First-principles data

tungsten(VI) oxide (WO3) (No. 221) | r²SCAN | D_calc 7.02 g/cm^3 | formation energy ΔEcp relative to the most competing phases 40 meV atom⁻¹ [experiment: WO3 (P21/c): density 7.16 g/cm³ (specific gravity)]
KYbO2 (No. 194) | the Hubbard-I limit (on PBEsol, with multiplets scaled to measurement) | valence of the f ion in the Hubbard-I limit 3 | valence-band-to-f charge-transfer energy in the Hubbard-I approximation 4.2 eV
SiPH6Br (No. 8) | r2SCAN+D4 | magnetic moment per atom 0.00 μB/atom
Fe2(NH3)2S3 (No. 155) | r²SCAN | D_calc 2.08 g/cm^3 | cohesive energy (E_coh) 3.63 eV per atom
BaCu2O3 (No. 141) | r²SCAN | D_calc 6.02 g/cm^3 | formation energy ΔEcp relative to the most competing phases 40 meV atom⁻¹ | cohesive energy (E_coh) 4.52 eV per atom
FeNbBr6 (No. 2) | r2SCAN+U | D_calc 4.72 g/cm^3
Tl2ZnBr4 (No. 11) | r2SCAN+rVV10 | incompressibility 17 GPa
Cs2PdBr2Cl3 (No. 123) | HSEsol | enthalpy of formation -1.37 eV per atom
CsNa2Mn3As3 (No. 129) | r²SCAN | D_calc 4.46 g/cm^3 | formation energy ΔEcp relative to the most competing phases 7 meV atom⁻¹ | cohesive energy (E_coh) 3.01 eV per atom
PtIrF8 (No. 5) | r²SCAN | enthalpy of formation -1.51 eV per atom
Mn2CrO4 spinel (No. 227) | r²SCAN | D_calc 4.89 g/cm^3 | formation energy ΔEcp relative to the most competing phases 222 meV atom⁻¹ | cohesive energy (E_coh) 5.04 eV per atom
Cu5O8 (No. 119) | r²SCAN | V/N 10.5 Å³ per atom